Calculated properties

Within DFT (r2SCAN), D03 Fe3Ge (remark: doubtful) is found to have a magnetic moment of 1.80 Bohr magnetons per atom. Measurements on it find a saturation moment per atom of 1.323 μB (saturation magnetisation).
Within hybrid DFT (HSE06), triclinic copper tungstate (space group No. 2) (remark: not the ground state) is found to have a magnetic moment of 0.17 Bohr magnetons per atom.
LaNiMnGe2 (space group No. 22) was studied in hybrid DFT (HSE06), where its magnetic moment equals 0.89 Bohr magnetons per atom.
Mn2CoZn (space group No. 99) (at 10 GPa) was studied in DFT-PBEsol (remark: doubtful), where its magnetic moment equals 0.37 Bohr magnetons per atom.